formula & space group & system & functional & remark & result & experimental value \\
\hline
As1 Ba1 Mo1 O6 & P312 & - & rMS-RPBEl & - & calculated band gap 0.00 eV & - \\
S2 V1 & P6$_3$mc & - & r2SCAN+D3(BJ) & not the ground state; doubtful & lowest optical phonon at the zone centre (negative if imaginary) 32.81 cm⁻¹ & - \\
Ag1 Ga1 Se2 & P$\bar{4}$m2 & +1.6% uniaxial strain along [110] & PET-OMat-S (machine-learned potential) & - & mean lattice thermal conductivity at 300 K 2.020 W/(m K); lattice thermal conductivity across the c axis at 300 K 2.267 W/(m K); lattice thermal conductivity along the c axis at 300 K 1.526 W/(m K); mean lattice thermal conductivity at 300 K with a single isotope of each element 2.032 W/(m K) & unstrained Ag1 Ga1 Se2 (I-42d): thermal conductivity 1.1 W/(m K) (single crystal, in the basal plane), thermal conductivity 1 W/(m K) (single crystal, along c); unstrained Ag1 Ga1 Se2 (chalcopyrite, I-42d): thermal conductivity 0.011 W/(cm K), or 1.1 W/(m K) (single crystal) \\
LiBaSrO6I & R3 & - & hybrid DFT (HSE06) & - & calculated smallest direct gap 4.210 eV & - \\
CdI2-type SiS2 & P-3m1 & - & HSE06+D3(BJ) & - & volume 17.1 Å³/atom & SiS2 (I-42d): volume 21.34 Å³/atom (diffraction) \\
WP2 & C2/m & +1.5% uniaxial strain along [100] & PET-MAD-S 1.6 (machine-learned potential) & without LO-TO splitting & highest zone-center phonon 420 cm-1 & unstrained WP2 (C2/m): highest zone-centre phonon 508 cm⁻¹ (single crystal, Raman scattering) \\
monoclinic BaCO$_3$ & - & - & HSE06+BSE & - & binding energy of the lowest direct exciton 2.323 eV; refractive index at 589 nm with excitons 1.748 & BaCO3 (witherite, Pnma): refractive index 1.6 (powder, pigment, direction-averaged) \\
F3 S1 Se2 Y3 & R32 & - & DFT (LDA) & - & volume 16.7 Å³/atom & - \\